## CsCl-type AlRu
r2SCAN+SOC results
formation energy: -0.72 eV per atom
experiment: formation enthalpy -120 kJ/mol

## ZrO2 (space group P42/nmc), -0.5% uniaxial strain along [110]
DFT (PBE) results
volume: 11.5 Å³ per atom
experiment: unstrained ZrO2 (P42/nmc): volume 11.13 Å³/atom (diffraction)

## SnHfO<sub>4</sub> (space group P-3m1, #164)
PBE+D3(BJ) results
mean electron effective mass: 0.44 electron masses

## Ni<sub>5</sub>Lu (space group P6/mmm, #191), +2% strain applied along the [1-100] axis
DFT (PBEsol) results
net magnetic moment: 0.20 μB per atom

## MgCoF<sub>4</sub> (space group Cmmm, #65)
LAK results
net magnetic moment: 0.50 μB per atom

## GdRhIn5 (space group P4/mmm)
DFT (PBEsol) results
computed band gap: 0.00 eV

## FeCoB2 (space group P21/m), +1.5% uniaxial strain along [010], other dimensions held
DFT (PBE) results
mean distance to the nearest neighbour: 1.967 Å
shortest distance from B to its first shell of neighbours: 1.826 Å
longest distance from B to its first shell of neighbours: 1.835 Å

## GaAlO3 (space group R32)
LAK results
computed smallest direct gap: 5.324 eV
experiment: GaAlO3 (alloy, R-3c): band gap 6.45 eV (film, XPS energy-loss onset)

## TaCrC<sub>2</sub> (space group P4/mmm, #123)
rSCAN results
density of states within about 0.2 eV of the Fermi level: 0.212 states/eV per atom
mean Fermi velocity: 5.926 10⁵ m/s
spin polarisation near the Fermi level: 21.00 %
largest spin moment on one atom: 2.581 μB

## Sc<sub>2</sub>YN<sub>3</sub> (space group Immm, #71), 6 GPa
DFT (PBE) results
lattice constant a: 3.250 Å
lattice constant b: 4.627 Å
lattice constant c: 9.773 Å
density: 4.991 g/cm³
mean distance to the nearest neighbour: 2.257 Å
shortest distance from Y to its first shell of neighbours: 2.313 Å

## MnFe5Ni6 (space group P4/mmm)
MACE-MPA-0 (machine-learned potential) results
elastic constant C44: 117.2 GPa
Poisson's ratio (Hill average): 0.278
longitudinal speed of sound in a polycrystal: 5.741 km/s
transverse speed of sound in a polycrystal: 3.186 km/s
elastic Debye temperature: 469.0 K

## Ge2N2O (space group Cmc21)
DFT (PBEsol) results
volume: 13.8 Å³ per atom
experiment: volume 13.68 Å³/atom (diffraction)

## MnTi2S2Se2 (space group C2/m)
SevenNet-0 (machine-learned potential) results
bulk modulus: 57 GPa

## InAl2N3 (space group Cmc21), +1% biaxial strain in the (001) plane
PET-OMat-S (machine-learned potential) results
volume: 12.3 Å³ per atom

## corundum V<sub>2</sub>O<sub>3</sub>
DFT (PBE) results
net magnetic moment: 0.44 μB per atom

## Mo<sub>3</sub>TaSeTe<sub>7</sub> (space group P3m1, #156)
MS2 results
remark: doubtful
density of states within about 0.4 eV of the Fermi level: 0.282 states/eV per atom

## PbI<sub>2</sub>, two-dimensional (2D) nanosheet
PBE+D3(BJ) results
electron affinity: 3.78 eV

## ReSSe (space group P-6m2, #187)
PBE+D3(BJ) results
volume: 17.9 Å³ per atom

## Be<sub>3</sub>Na<sub>2</sub>S<sub>4</sub> (space group P-6m2, #187), (0001) in-plane biaxial strain of +2.4%
DFT (PBE) results
volume: 21.0 Å³ per atom

## Al<sub>3</sub>InP<sub>4</sub> (space group P3m1, #156), (11-20) in-plane biaxial strain of +1%
DFT (PBEsol) results
hole mass (harmonic mean over directions): 0.345 m_e

## GeSSe, sheet, +3% biaxial strain in its plane
DFT-LDA results
computed band gap: 0.22 eV

## rhombohedral BaTiO3 (space group R3m), -1.6% biaxial strain in the (10-10) plane
DFT (PBE) results
remark: without LO-TO splitting
highest zone-center phonon frequency: 544 cm⁻¹
experiment: unstrained BaTiO3 (R3m): highest zone-centre phonon 522 cm⁻¹ (single crystal, Raman scattering)

## RhCo3O6 (space group Pc)
PBE+U results
net magnetic moment: 0.60 μB per atom

## PtPdHf<sub>2</sub>GeSi (space group Pmm2, #25)
DFT (PBE) results
mean electron effective mass: 0.72 electron masses

## InCuNaS<sub>3</sub> (space group Imm2, #44)
PBEsol+D3(BJ) results
remark: doubtful: it includes the strain energy of another functional's geometry
formation energy: -0.48 eV per atom

## ZrPdP<sub>2</sub> (space group P4/nmm, #129)
SevenNet-0 (machine-learned potential) results
volume: 16.4 Å³ per atom

## CoBr<sub>2</sub>, two-dimensional (2D) nanosheet, uniaxial Δa/a<sub>0</sub> = +0.8%, with a the shortest lattice vector
PET-OMat-S (machine-learned potential) results
energy relative to the unstrained cell: 0.273 meV/atom
uniaxial stress, positive in tension: 0.261 N/m

## NbHfSiO<sub>6</sub> (space group Imm2, #44)
DFT (PBE) results
density: 7.347 g/cm³
mean distance to the nearest neighbour: 1.989 Å
lattice constant a: 3.649 Å
lattice constant b: 4.919 Å
lattice constant c: 9.958 Å
mean distance from the Si site to its 8 nearest neighbours: 2.057 Å

## SbInS2Te (space group Imm2), on the lattice of SbGaS2Te
DFT (PBE) results
mean distance to the nearest neighbour: 2.578 Å
mean distance from the In site to its 4 nearest neighbours: 2.609 Å

## Pd<sub>3</sub>NiGe<sub>4</sub> (space group Pm, #6)
MACE-MPA-0 (machine-learned potential) results
lowest optical phonon at the zone centre (negative if imaginary): 78.45 cm⁻¹

## LuYLa<sub>2</sub>O<sub>6</sub> (space group P3m1, #156), P3m1 atomic arrangement with 10% mixed pairs
BLYP results
remark: doubtful: it includes the strain energy of another functional's geometry
energy relative to the P3m1 order with 20% unlike pairs: -10.32 meV/atom

## galena (PbS) (space group Fm-3m, #225)
DFT (PBEsol) results
volume: 25.7 Å³ per atom
experiment: volume 26.06 Å³/atom (250 K, diffraction)